Calculated properties

Q: What does DFT (PBE) give for zinc germanium dinitride(11-20) in R3m (9.7 Å film)?
A: The E_surf is 1.1 J/m².

Q: What does PW91 give for a two-dimensional structure of GeSb2Se2Te2 in R3m (2 layers) (remark: doubtful)?
A: The electron affinity χ is 5.6 eV.

Q: What does DFT (PBEsol) give for a two-dimensional structure of As4TeSe5 (remark: doubtful)?
A: The ionisation energy is 5.0 eV.

Q: What does PBE0@PBE give for barium selenite(100) in P2_1/m (8.9 Å film)?
A: The calculated band gap is 5.9 eV.

Task: estimate the SevenNet-l3i5 (machine-learned potential) result for AlGa3N4 in C2/m.
Answer: G_VRH 95.59 GPa, Young's modulus E in the Hill approximation 250.8 GPa, Hill-averaged Poisson ratio 0.312, longitudinal acoustic velocity (polycrystalline average) 7.376 km s⁻¹, vt (polycrystal) 3.856 km s⁻¹ and Debye temperature ΘD from the average sound velocity 607.8 K

Task: estimate the DFT (PBEsol) result for a neutral In-on-Sn antisite in In2CdSnO4 in Pmm2 (32-atom cell).
Answer: D(E) averaged from about 0.4 eV below to about 0.4 eV above EF 0.195 states/eV per atom

Q: What does DFT (PBEsol) give for neutral interstitial magnesium in C15 LaMg2 in Fd-3m (24-atom cell)?
A: The D(E) averaged from about 0.4 eV below to about 0.4 eV above EF is 0.883 states/eV per atom.

Task: estimate the r2SCAN+rVV10 result for MoWSeTe3 in P2_1/m (remark: doubtful).
Answer: average electron effective mass 0.56 m₀

Q: What does DFT (PBEsol) give for Pd3Ir(10-10) in P-3m1 (7.0 Å film)?
A: The work function is 5.4 eV.

Q: What does SCAN give for a two-dimensional structure of WSeTe in P-3m1 (4 layers)?
A: The electron affinity χ is 3.5 eV.

Task: estimate the HSE06 hybrid DFT result for the (001) surface of orthorhombic CaCl2 in Pnnm (4.1 Å film).
Answer: electron affinity χ 2.1 eV

Task: estimate the PET-OMat-S (machine-learned potential) result for Pd2Ir(010) in Cmmm (5.8 Å film).
Answer: E_surf 2.3 J/m²

Q: What does DFT (PBEsol) give for AlCo2Ti(110) in P4/mmm (8.3 Å film)?
A: The mean nearest-neighbour distance is 2.423 Å, the extent of the slab's atomic coordinates along the surface normal is 6.408 Å and the shortest interatomic distance d_min is 2.345 Å.

Task: estimate the DFT-LDA result for AlB3N2P2(010) in Cm (7.6 Å film).
Answer: calculated minimum direct band gap 0.978 eV

Q: What does PET-OMat-S (machine-learned potential) give for Al2GaInSc2N6 in C2?
A: The bulk modulus K is 190 GPa.

Task: estimate the HSE06@PBE result for the (010) surface of GeSi5 in Imm2 (11.6 Å film, hydrogen-capped).
Answer: ionisation energy 4.9 eV

Task: estimate the DFT (PBE) result for IrCo2Ni in Pmmm (remark: not the ground state).
Answer: volume per atom 12 Å³/atom

Task: estimate the revPBE result for Sn3Ge3P2N6 in P-6 (remark: doubtful: it includes the strain energy of another functional's geometry).
Answer: mixing enthalpy with respect to P-6 Sn3Ge3N8 and P-6 Sn3Ge3P8 126.1 meV atom⁻¹

Q: What does HSE06@PBE give for Ga3As2Sb in Imm2?
A: The calculated band gap is 0.7 eV.

In the lab, bulk CrPS4 (C2/m) shows an optical gap of 1.4 eV (optical absorption edge).
Q: What does HSE06 hybrid DFT give for a sheet of CrPS4 in C2/m (2 layers)?
A: The calculated band gap is 2.1 eV.

Q: What does DFT-LDA give for platinum at the nickel position (site 2 of 2) in Ni3CoSi8 in C2/m (1 in 9)?
A: The D(E) averaged from about 0.4 eV below to about 0.4 eV above EF is 0.208 states/eV per atom.

Q: What does PET-MAD-S 1.6 (machine-learned potential) give for Pd8GeSi7 in Pm?
A: The G_VRH is 62.23 GPa, the Young's modulus E in the Hill approximation is 163.1 GPa and the highest Gamma-point phonon wavenumber of the calculated cell is 363.7 1/cm.

Q: What does rSCAN give for a neutral Sn vacancy in TiSnSe4 in P-3m1 (24-atom cell)?
A: The D(E) averaged from about 0.4 eV below to about 0.4 eV above EF is 0.521 states/eV per atom.

Task: estimate the r2SCAN meta-GGA result for gallium at the indium position (site 2 of 6) in In6PAs5 in P3m1 (1 in 24).
Answer: calculated largest energy gap near the Fermi level 0.209 eV and calculated HOMO-LUMO gap 0.209 eV